Task: estimate the rev-vdW-DF2 result for Sn5Ge3O8 (P4mm, tetragonal) (+0.75% equibiaxial strain in (001)).
Answer: calculated band gap 0.57 eV

Q: What does PBEsol give for Au2MgSiSeTe3 (P1, triclinic)?
A: The calculated band gap is 0.82 eV.

Task: estimate the HISS result for W2MoCo3 (Pmm2, orthorhombic) (-2.4% equibiaxial strain in (010)).
Answer: calculated band gap 0.00 eV

Task: estimate the rev-vdW-DF2 result for WSeTe (P63mc).
Answer: calculated band gap 0.78 eV

Q: What does CAM-B3LYP give for TiSn2S4Se2 (Cm, monoclinic) (in the unit cell of ZrSn2S4Se2)?
A: The calculated band gap is 3.59 eV.

Q: What does HSE06 give for ZrPd3Ge2Si2 (Pm, monoclinic)?
A: The calculated band gap is 0.00 eV.

Q: What does MS0 give for Mn6SSeTe4 (P3m1, trigonal)?
A: The calculated band gap is 0.40 eV.

Task: estimate the HISS result for Sr6IrO (P-31m, trigonal) (under uniaxial strain of +1.6% in the [0001] direction, other dimensions fixed).
Answer: calculated band gap 0.00 eV

Q: What does HSE06+D3 give for C6H16O4P2 (P-1, triclinic) (pressurized to 2 GPa)?
A: The calculated band gap is 4.61 eV.

Task: estimate the HSE06 result for SrCaN4 (C2, monoclinic) (pressurized to 8 GPa).
Answer: calculated band gap 0.00 eV

Q: What does LDA give for Pb3SnTe4 (C2/m, monoclinic)?
A: The calculated band gap is 0.47 eV.

Task: estimate the PBEsol result for CoNiGeSi (Pm, monoclinic) (+0.5% equibiaxial strain in (001)).
Answer: calculated band gap 0.00 eV

Q: What does PBEsol give for triiron boride (Pnma, orthorhombic) (+2% equibiaxial strain in (010))?
A: The calculated band gap is 0.00 eV.

Q: What does HSEsol give for Pt9AuSn2 (P4/mmm, tetragonal) (+1% equibiaxial strain in (001))?
A: The calculated band gap is 0.00 eV.

Q: What does r²SCAN give for Mg2Zn3Se5 (Imm2, orthorhombic) (in the unit cell of Mg2Zn3S5)?
A: The calculated band gap is 3.00 eV.

Q: What does r²SCAN+rVV10 give for Al2Se5 (C2/m, monoclinic)?
A: The calculated band gap is 1.52 eV.

Task: estimate the HSE06 result for lead metastannate (Pnma, orthorhombic) (pressurized to 6 GPa).
Answer: calculated band gap 3.13 eV
In the lab, PbSnO3 (Fd-3m) at ambient pressure shows a band gap of 2.8 eV (powder, UV-vis diffuse reflectance).

Task: estimate the r²SCAN result for Re2GaC (P-6m2, hexagonal).
Answer: calculated band gap 0.00 eV

Q: What does HSE06 give for Cs3RhF6 (Fm-3m, cubic)?
A: The calculated band gap is 4.73 eV.

Task: estimate the HSE12s result for WRu3CoSi5 (P4mm, tetragonal).
Answer: calculated band gap 0.00 eV

Q: What does LDA give for Al2TeO6 (P-31m, trigonal) (-1.5% equibiaxial strain in (11-20))?
A: The calculated band gap is 2.15 eV.

Task: estimate the M08-SO result for C8H4N2S2 (P2_1/c, monoclinic).
Answer: calculated band gap 6.33 eV

Q: What does PBEsol give for Sc8ZrN6 (R-3, rhombohedral)?
A: The calculated band gap is 0.00 eV.

Q: What does HSE06 give for CsKNb2O6 (Amm2) (on the lattice of RbKNb2O6)?
A: The calculated band gap is 3.78 eV.

Task: estimate the LDA result for Zr4Ni (Fmmm) (on the lattice of Nb4Ni).
Answer: calculated band gap 0.00 eV

Task: estimate the B3LYP result for SrPb2SnTe3S (Pm, monoclinic) (+2% axial strain in the [100] direction).
Answer: calculated band gap 1.60 eV

Task: estimate the vdW-DF3-opt2 result for LaAsS (Pnma, orthorhombic).
Answer: calculated band gap 0.00 eV

Q: What does PBEsol give for Fe2Sb3 (R-3c) (+1.5% biaxial strain in the (0001) plane)?
A: The calculated band gap is 0.00 eV.

Task: estimate the GW (G0W0@PBE) result for rock salt rubidium fluoride (Fm-3m, cubic).
Answer: calculated band gap 9.02 eV
In the lab, it shows a band gap of 10.0 eV (cubic NaCl).

Task: estimate the PBEsol result for RbAgSiCl6 (P312, trigonal).
Answer: calculated band gap 2.57 eV

Task: estimate the HSE06 result for Na2Se5 (C2/m) (+0.75% shear strain between [001] and [010]).
Answer: calculated band gap 1.11 eV

Q: What does WC give for VPd3 (Pm-3m) (+0.5% biaxial strain in the (001) plane)?
A: The calculated band gap is 0.00 eV.